hexagonal TaNbVN3 (space group P-6m2, #187), P-6m2-ordered, unlike-pair fraction 14%
functional: PBE
density of states within about 0.4 eV of the Fermi level: 0.151 states/eV per atom
energy relative to the P3m1 order: -0.149 meV/atom

orthorhombic Sr3NbRu2O9 (space group Cmmm, #65), +2% (001) biaxial strain
functional: PBE
lattice constant a: 5.761 Å
lattice constant b: 17.30 Å
lattice constant c: 3.949 Å
density: 5.921 g/cm³
mean distance to the nearest neighbour: 2.151 Å
shortest distance from O to its first shell of neighbours: 1.975 Å

monoclinic K4P3Br3 (space group Cm, #8)
functional: PBE
remark: doubtful
mean electron effective mass: 1.41 electron masses

rhombohedral CaSnO3 (space group R3m, #160)
functional: rigid-ion Morse (force field)
volume: 13.0 Å³ per atom
expt.: CaSnO3 (Pm-3m): volume 10.97 Å³/atom (diffraction)

orthorhombic MgRu6As2P2 (space group Amm2, #38), +2% (001) biaxial strain, out-of-plane dimension fixed
functional: PET-MAD-S 1.6 (machine-learned potential)
energy relative to the unstrained cell: 15.21 meV/atom
mean in-plane stress, positive in tension: 8.121 GPa

tetragonal W2MoO9 (space group P4/mmm, #123), pressurized to 4 GPa
functional: LDA
volume: 13.3 Å³ per atom

tetragonal NbF5 (space group I4/m, #87), constrained to the BiF5 lattice
functional: PBE+D3(BJ)
lowest optical phonon at the zone centre (negative if imaginary): -257.1 cm⁻¹
mean electronic relative permittivity: 2.374

MnZnSe2 (space group P-6m2)
functional: PBEsol
density: 5.119 g/cm³
mean distance to the nearest neighbour: 2.495 Å
lattice constant a: 4.321 Å
lattice constant c: 5.581 Å
mean distance from the Se site to its 5 nearest neighbours: 2.613 Å
expt.: Zn0.5Mn0.5Se (alloy, wurtzite, P63mc): density 4.7869 g/cm³ (X-ray density, X-ray diffraction)

tetragonal VGeO4 (space group I4_1md, #109)
functional: PET-OMat-S (machine-learned potential)
remark: without LO-TO splitting
highest zone-center phonon frequency: 755 cm⁻¹

monoclinic ordered Ga0.5Al0.5N (space group Pm, #6), -1.2% (010) biaxial strain
functional: revPBE+D3(BJ)
computed smallest direct gap: 3.145 eV

Co3Cu3Sn2 (space group Amm2), -4.5% biaxial strain in the (001) plane
functional: SevenNet-l3i5 (machine-learned potential)
energy relative to the unstrained cell: 28.70 meV/atom
mean in-plane stress, positive in tension: -7.079 GPa

cubic Co (space group Fm-3m, #225)
functional: PBEsol
bulk modulus: 248 GPa
expt.: bulk modulus 187 GPa (fcc)

monoclinic Cr3Se4, -2% [010] uniaxial strain
functional: PBE
density of states within about 0.2 eV of the Fermi level: 0.328 states/eV per atom
spin polarisation near the Fermi level: 67.88 %
largest spin moment on one atom: 3.357 μB
energy relative to the unstrained cell: 2.379 meV/atom
uniaxial stress, positive in tension: -1.863 GPa
expt.: unstrained Cr3Se4 (C2/m): ordered moment 3 μB (for Cr, 4.2 K, Cr II site)

trigonal YScGaN3 (space group P3m1, #156)
functional: PBEsol
remark: without LO-TO splitting
highest zone-center phonon frequency: 612 cm⁻¹

BeDy3CrS7 (space group P63)
functional: PBE
volume: 19.9 Å³ per atom

tetragonal ordered Sn0.0625Ge0.0625Si0.875 (space group P-42m, #111)
functional: GFN1-xTB (tight binding)
remark: without LO-TO splitting
highest zone-center phonon frequency: 461 cm⁻¹